DFT results

DFT-LDA gives Eu2SnTiO6 in P4/mmm a theoretical band gap of 0.00 eV.
r²SCAN predicts that Cl6 Cs2 Pb1 Sn1 in P4/mmm (+2% biaxial strain parallel to (001)) has a theoretical band gap of 1.50 eV.
As measured, unstrained B2 Mn1 (P6/mmm) has a band gap of 0 eV (a metal, no gap). GGA-PBEsol gives B2 Mn1 in P6/mmm (+1.5% biaxial strain parallel to (0001)) a theoretical band gap of 0.00 eV.
Measurements on GaP (F-43m) find a band gap of 2.24 eV (sphalerite, 298 K). GW (G₀W₀@PBE) gives zinc-blende GaP a theoretical band gap of 2.18 eV.
r²SCAN predicts that O6 Sr1 Zr3 in P4/mmm has a theoretical band gap of 0.00 eV.
LAK gives ordered TiSi0.75Ge0.25 in Fmmm (+2.4% uniaxial deformation along [001]) a theoretical band gap of 0.00 eV.
Measurements on Hf1 O3 Pb1 (perovskite, Pbam) find a band gap of 3.4 eV (optical measurement). r²SCAN predicts that Hf1 O3 Pb1 in P4mm has a theoretical band gap of 2.65 eV.
As measured, MgZn2O3 (alloy, P63mc) has a band gap of 3.99 eV (film, optical transmission). rSCAN gives MgZn2O3 in P-3m1 a theoretical band gap of 2.60 eV.